Simulation summary

With SevenNet-0 (machine-learned potential), we obtain for Sc3Zn2Sn in P4/mmm (remark: without LO-TO splitting) a maximum zone-center phonon frequency (no LO-TO splitting) of 178 cm^-1. With MACE-MPA-0+D3(BJ) (machine-learned potential), we obtain for AlPSiS in P3m1 a bulk modulus B0 of 48 GPa. Calculations on PbNiFe₂ in F4̄3m, No. 216 with vdW-DF yield a formation energy of 0.4 eV per atom. Calculations on NiWO4 in P2/c (-1.5% biaxial strain in the (100) plane) with HSE (remark: not the ground state; without LO-TO splitting) yield a maximum zone-center phonon frequency (no LO-TO splitting) of 921 cm^-1. In the lab, unstrained NiWO4 (wolframite, monoclinic P2/c) shows a highest zone-centre phonon of 890 cm⁻¹ (powder, Raman spectroscopy).